Calculated properties

gallium(II) sulfide (space group R-3m, rhombohedral)
functional: HSEsol
net magnetic moment: 0.00 μB per atom

In-Ga compound In4Ga (space group I4/m, tetragonal)
functional: r2SCAN+rVV10
spin polarisation of the current, negative for the minority spin: 0.00 %
root-mean-square Fermi velocity: 15.11 10⁵ m/s
lowest plasma frequency of any direction: 9.74 eV
resistivity times mean free path: 8.0 10⁻¹⁶ Ω m²
resistivity times mean free path, along the best axis: 8.0 10⁻¹⁶ Ω m²
resistivity times mean free path, along the worst axis: 8.1 10⁻¹⁶ Ω m²

In7AlO12 (space group P21/c), no spin
functional: r²SCAN
calculated least direct gap: 1.79 eV

Ti2ScB4C (space group P6_3/mmc, hexagonal)
functional: r²SCAN
net magnetic moment: 0.00 μB per atom

strontium hafnium tantalum oxide Sr2HfTaO6 (space group P2_1/c, monoclinic)
functional: r2SCAN+rVV10
plasma frequency along a: 3.44 eV
plasma frequency along b: 3.46 eV
plasma frequency along c: 3.57 eV
highest plasma frequency of any direction: 3.57 eV

cadmium zinc oxide CdZnO2 (space group Pmn2_1, orthorhombic)
functional: r²SCAN
volume: 13.7 Å³ per atom

Li4Al20O31 (space group P1)
functional: r²SCAN
formation energy: -3.16 eV per atom

BST50 (space group P4/mmm, tetragonal)
functional: G0W0 with the Bethe-Salpeter equation (from r2SCAN)
energy of the lowest direct exciton by G0W0 and the Bethe-Salpeter equation: 3.44 eV
calculated binding energy of the exciton that the optical gap counts: 0.24 eV

Pb3TeO6 (space group R-3), temperature: 300
functional: Boltzmann equation in PET-MAD, on a structure that the potential relaxed and DFT didn't
mean width of the phonons, as a share of their frequency, at 300 K by the Boltzmann equation in a learned potential: 10.20 %

yttrium oxytelluride (space group I4/mmm, tetragonal)
functional: HSE06
calculated band gap: 1.65 eV

Li4Mg4Pt2Au2In3Al (space group Cmm2)
functional: r²SCAN
density: 7.90 g/cm³
energy above competing phases: 4 meV/atom
cohesive energy: 3.26 eV/atom
states at Fermi level: 0.23 per eV per atom

(101)-oriented Pr2BC2 surface (space group I4/mmm, tetragonal)
functional: r²SCAN
work function: 2.27 eV

MoTeSe (space group Pm, monoclinic)
functional: G0W0 with spin-orbit coupling
calculated band gap: 1.20 eV

bismuth(III) oxide (space group Pbcn, orthorhombic)
functional: r2SCANh
net magnetic moment: 0.00 μB per atom

Pd3P4S2 (space group Pbca, orthorhombic)
functional: r2SCAN+rVV10
shear modulus: 38 GPa
Young's modulus: 98 GPa

thallium bismuth selenide (space group P-3m1, trigonal)
functional: r2SCAN+rVV10
net magnetic moment: 0.00 μB per atom

NaAgIn2Se4 (space group P2/m)
functional: r2SCAN+rVV10
density: 6.15 g/cm³
energy above competing phases: 12 meV/atom
cohesive energy: 3.29 eV/atom

lithium scandium fluoride LiSc2F7 (space group I-4m2, tetragonal)
functional: DD-RSH-CAM
calculated band gap: 13.16 eV

CrRh3O6 (space group Pc)
functional: r²SCAN
density: 7.32 g/cm³
energy above competing phases: 11 meV/atom
cohesive energy: 4.95 eV/atom

zinc platinum telluride ZnPt2Te2 (space group R-3m, rhombohedral)
functional: r2SCAN+D4
shear modulus: 34 GPa
Young's modulus: 87 GPa

rubidium titanium aluminum phosphide Rb2TiAl2P4 (space group P4_2/mcm, tetragonal)
functional: MPB, on r2SCAN+rVV10 with the gap of HSE06
least pitch of two waveguides at 1310 nm: 1289 nm

rutile WO2 (space group P42/mnm)
functional: r²SCAN
width of the clear window above the lowest plasmon: 0.47 eV
width of the hyperbolic range of photon energy: 0.87 eV
chroma C*: 13
lightness L*: 84
redness a*: 0.00
yellowness b*: 13

Rb2WO3(TeO3) (space group P-43m)
functional: r²SCAN
bulk modulus: 37 GPa

orthorhombic CuSrO2
functional: r2SCAN+U with independent particles and r2SCAN+U's gap
electronic permittivity by independent particles: 5.24
absorption coefficient at 589 nm: 33.75 per μm
limiting solar efficiency of a film 50 nm thick: 17.9 %

Nb4Ti4C5N3 (space group R-3m, rhombohedral)
functional: r²SCAN
net magnetic moment: 0.00 μB per atom

calcium osmium platinum antimonide CaOs3PtSb12 (space group R-3, rhombohedral), temperature: 300
functional: Boltzmann equation in r2SCAN
mean width of the phonons, as a share of their frequency, in r2SCAN at 300 K: 14.3 %

lithium silver bismuth antimonide Li8Ag4BiSb3 (space group P-43m, cubic)
functional: r2SCAN+rVV10
density: 6.06 g/cm³
energy above competing phases: 28 meV/atom
cohesive energy: 2.75 eV/atom

sodium gallium tin phosphide NaGa3SnP4 (space group P3m1, trigonal)
functional: r2SCAN+rVV10
volume: 21.6 Å³ per atom

calcium palladium cadmium carbide CaPd6CdC (space group F-43m, cubic)
functional: r²SCAN
volume: 15.3 Å³ per atom

AgGa3Sb2Te2 (space group P-4m2), temperature: 300
functional: r2SCAN+rVV10
lattice thermal conductivity along c at 300 K by the Boltzmann equation in r2SCAN: 1.38 W/(m K)

HfGeTe4 (space group Cmc2_1, orthorhombic)
functional: r2SCAN+rVV10
lattice thermal conductivity in r2SCAN with dispersion forces at 300 K in the best direction: 6.4 W/(m K)

CuInS2 (space group P3m1)
functional: r²SCAN
formation energy: -0.55 eV per atom
measured: CuInS2 (I-42d): formation enthalpy = -0.574 eV per atom (give or take 0.034, from 902 to 1,110 K, by Knudsen-cell mass spectrometry)